Simulation summary

Calculations on aluminum tetraoxycarbide (Al4CO4) in Cmc2_1 (start: r²SCAN) with G0W0 from r2SCAN yield a lowest direct QP gap from one-shot GW starting from r2SCAN of 6.40 eV and an Eg,dir − Eg (G0W0 on r2SCAN) of 0.14 eV.
Calculations on dilithium molybdate (Li2MoO4) in Pnma with G0W0 from r2SCAN yield a lowest direct QP gap from one-shot GW starting from r2SCAN of 7.54 eV and an Eg,dir − Eg (G0W0 on r2SCAN) of 0.02 eV.
With G0W0 from r2SCAN, we obtain for 1T-CCl2Sc2 a lowest direct QP gap from one-shot GW starting from r2SCAN of 2.28 eV and an Eg,dir − Eg (G0W0 on r2SCAN) of 0.27 eV.
Calculations on ordered NdGa0.5Al0.5O3 in P2_1/c with G0W0 from r2SCAN (remark: 4f levels left out) yield a lowest direct QP gap from one-shot GW starting from r2SCAN of 6.97 eV and an Eg,dir − Eg (G0W0 on r2SCAN) of 0.09 eV.
With G0W0 from r2SCAN, we obtain for Nb3Os2CuSn3 in Cc (start: r²SCAN) a lowest direct QP gap from one-shot GW starting from r2SCAN of 0.80 eV and an Eg,dir − Eg (G0W0 on r2SCAN) of 0.01 eV.
With G0W0 from r2SCAN, we obtain for Ba3GeO5 in P4/ncc (start: r²SCAN) a lowest direct QP gap from one-shot GW starting from r2SCAN of 5.33 eV and an Eg,dir − Eg (G0W0 on r2SCAN) of 0.01 eV.
With G0W0 from r2SCAN, we obtain for BPS2Se2 in P-4 a lowest direct QP gap from one-shot GW starting from r2SCAN of 2.91 eV and an Eg,dir − Eg (G0W0 on r2SCAN) of 0.00 eV.
With G0W0 from r2SCAN, we obtain for strontium gallium tantalate (Sr2GaTaO6) in I4/m a lowest direct QP gap from one-shot GW starting from r2SCAN of 6.32 eV and an Eg,dir − Eg (G0W0 on r2SCAN) of 0.00 eV.
Calculations on CdAl2Se4 in I-42m with G0W0 from r2SCAN yield a lowest direct QP gap from one-shot GW starting from r2SCAN of 3.35 eV and an Eg,dir − Eg (G0W0 on r2SCAN) of 0.03 eV. In experiments on CdAl2Se4 (I-4), the band gap is 3.08 eV (13 K, optical energy gap).
With G0W0 from r2SCAN, we obtain for Ag3NbSe4 in P-43m (start: r²SCAN) a lowest direct QP gap from one-shot GW starting from r2SCAN of 2.85 eV and an Eg,dir − Eg (G0W0 on r2SCAN) of 0.38 eV.
Calculations on yttrium orthoaluminate (YAlO3) in R-3c with G0W0 from r2SCAN yield a lowest direct QP gap from one-shot GW starting from r2SCAN of 7.77 eV and an Eg,dir − Eg (G0W0 on r2SCAN) of 0.04 eV.
With G0W0 from r2SCAN, we obtain for AsBaNa in P4/nmm (start: r²SCAN) a lowest direct QP gap from one-shot GW starting from r2SCAN of 1.42 eV and an Eg,dir − Eg (G0W0 on r2SCAN) of 0.09 eV.
With G0W0 from r2SCAN, we obtain for BCl2NSr in R3m a lowest direct QP gap from one-shot GW starting from r2SCAN of 7.07 eV and an Eg,dir − Eg (G0W0 on r2SCAN) of 0.98 eV.
With G0W0 from r2SCAN, we obtain for La3SbSe3 in Cc (start: r²SCAN) a lowest direct QP gap from one-shot GW starting from r2SCAN of 1.55 eV and an Eg,dir − Eg (G0W0 on r2SCAN) of 0.05 eV.
Calculations on H6OsZn2 in P2_1/c (start: r²SCAN) with G0W0 from r2SCAN yield a lowest direct QP gap from one-shot GW starting from r2SCAN of 3.06 eV and an Eg,dir − Eg (G0W0 on r2SCAN) of 0.03 eV.
With G0W0 from r2SCAN, we obtain for AlBCdSe4 in I-4 a lowest direct QP gap from one-shot GW starting from r2SCAN of 3.58 eV and an Eg,dir − Eg (G0W0 on r2SCAN) of 0.00 eV.
With G0W0 from r2SCAN, we obtain for CaNa3O5Ta in P-1 a lowest direct QP gap from one-shot GW starting from r2SCAN of 7.04 eV and an Eg,dir − Eg (G0W0 on r2SCAN) of 0.02 eV.
With G0W0 from r2SCAN, we obtain for Be3CdSe4 in I-42m a lowest direct QP gap from one-shot GW starting from r2SCAN of 4.21 eV and an Eg,dir − Eg (G0W0 on r2SCAN) of 0.00 eV.
With G0W0 from r2SCAN, we obtain for O2RbSc in R-3m a lowest direct QP gap from one-shot GW starting from r2SCAN of 6.20 eV and an Eg,dir − Eg (G0W0 on r2SCAN) of 0.41 eV.
With G0W0 from r2SCAN, we obtain for ordered BeTe0.25Se0.75 in R3m (start: r²SCAN) a lowest direct QP gap from one-shot GW starting from r2SCAN of 4.10 eV and an Eg,dir − Eg (G0W0 on r2SCAN) of 0.91 eV.
Calculations on As2PtRb2 in Cmcm (start: r²SCAN) with G0W0 from r2SCAN yield a lowest direct QP gap from one-shot GW starting from r2SCAN of 1.15 eV and an Eg,dir − Eg (G0W0 on r2SCAN) of 0.02 eV.
Calculations on Ca2BiF in P21/c (start: r²SCAN) with G0W0 from r2SCAN yield a lowest direct QP gap from one-shot GW starting from r2SCAN of 2.01 eV and an Eg,dir − Eg (G0W0 on r2SCAN) of 0.00 eV.
With G0W0 from r2SCAN, we obtain for CdMgSe4Si in I-4 a lowest direct QP gap from one-shot GW starting from r2SCAN of 3.45 eV and an Eg,dir − Eg (G0W0 on r2SCAN) of 0.09 eV.
With G0W0 from r2SCAN, we obtain for boron subphosphide (B6P) in R-3m a lowest direct QP gap from one-shot GW starting from r2SCAN of 3.63 eV and an Eg,dir − Eg (G0W0 on r2SCAN) of 0.27 eV.
With G0W0 from r2SCAN, we obtain for ZnSb2O6 in P42/mnm (start: r²SCAN) a lowest direct QP gap from one-shot GW starting from r2SCAN of 3.31 eV and an Eg,dir − Eg (G0W0 on r2SCAN) of 0.00 eV. When it is measured, the band gap is 3.38 eV (tri-rutile, single crystal, optical absorption).
With G0W0 from r2SCAN, we obtain for cubic disodium tungstate a lowest direct QP gap from one-shot GW starting from r2SCAN of 7.87 eV and an Eg,dir − Eg (G0W0 on r2SCAN) of 0.00 eV.
Calculations on sodium molybdate (Na2MoO4) in Fddd (start: r²SCAN) with G0W0 from r2SCAN yield a lowest direct QP gap from one-shot GW starting from r2SCAN of 7.30 eV and an Eg,dir − Eg (G0W0 on r2SCAN) of 0.03 eV. In the lab, Na2MoO4 (Fd-3m) shows an optical gap of 4.57 eV (absorption edge from [F(R)hv]^2 plot, UV-Vis diffuse reflectance).
With G0W0 from r2SCAN, we obtain for lithium selenate (Li2SeO4) in I-42d a lowest direct QP gap from one-shot GW starting from r2SCAN of 7.83 eV and an Eg,dir − Eg (G0W0 on r2SCAN) of 0.02 eV.
Calculations on Ba2Cu2Te5Th in C2/m (start: r²SCAN) with G0W0 from r2SCAN yield a lowest direct QP gap from one-shot GW starting from r2SCAN of 0.92 eV and an Eg,dir − Eg (G0W0 on r2SCAN) of 0.14 eV.
With G0W0 from r2SCAN, we obtain for tetragonal magnesium fluoride a lowest direct QP gap from one-shot GW starting from r2SCAN of 12.54 eV and an Eg,dir − Eg (G0W0 on r2SCAN) of 0.00 eV. Experimentally, it has an optical gap of 11.8 eV (single crystal).
With G0W0 from r2SCAN, we obtain for indium oxyiodide (InOI) in Pmmn (start: r²SCAN) a lowest direct QP gap from one-shot GW starting from r2SCAN of 3.05 eV and an Eg,dir − Eg (G0W0 on r2SCAN) of 0.22 eV.
Calculations on scheelite-type potassium pertechnetate in I4_1/a (start: r²SCAN) with G0W0 from r2SCAN yield a lowest direct QP gap from one-shot GW starting from r2SCAN of 6.35 eV and an Eg,dir − Eg (G0W0 on r2SCAN) of 0.00 eV.